Q: What does HSE12 give for neutral interstitial carbon (C<sub>i</sub>) in tetragonal Pd<sub>6</sub>TaZn (P4/mmm, #123) (32-site supercell)?
A: The density of states within about 0.4 eV of the Fermi level is 0.136 states/eV per atom.

Q: What does GGA-PBEsol give for hexagonal Al<sub>3</sub>Mg<sub>2</sub>Rh (P6<sub>3</sub>/mmc, #194)?
A: The density of states within about 0.4 eV of the Fermi level is 0.401 states/eV per atom.

Task: estimate the r²SCAN result for triclinic La<sub>4</sub>S<sub>5</sub>Se<sub>2</sub>Te (P1, #1).
Answer: density 5.466 g/cm³, mean distance to the nearest neighbour 2.733 Å, lattice constant a 4.245 Å, lattice constant b 8.459 Å, lattice constant c 8.474 Å and mean distance from Se to its nearest neighbour 2.295 Å

Task: estimate the GGA-PBEsol result for monoclinic Ca<sub>2</sub>N<sub>5</sub>W<sub>2</sub> (C2/m, #12).
Answer: volume 14.3 Å³/atom

Q: What does TASK give for YIrPtSi2 (P4/nmm)?
A: The density of states within about 0.4 eV of the Fermi level is 0.263 states/eV per atom.

Task: estimate the r²SCAN result for ruthenium replacing niobium (RuNb) in triclinic Nb<sub>2</sub>O<sub>5</sub> (P-1, #2) (substituted fraction x = 1/8).
Answer: net spin moment of the cell 3 μB and largest spin moment on one atom 1.452 μB

Q: What does HSE give for the (010) surface of beryllium mercury zinc telluride BeHgZnTe₃ (Imm2, no. 44) (slab thickness = 8.5 Å)?
A: The surface energy is 0.23 J/m2.

Q: What does optB88-vdW give for rock-salt SnTe (Fm-3m, #225)?
A: The volume is 33.0 Å³/atom.
When it is measured, the volume is 31.55 Å³/atom (diffraction).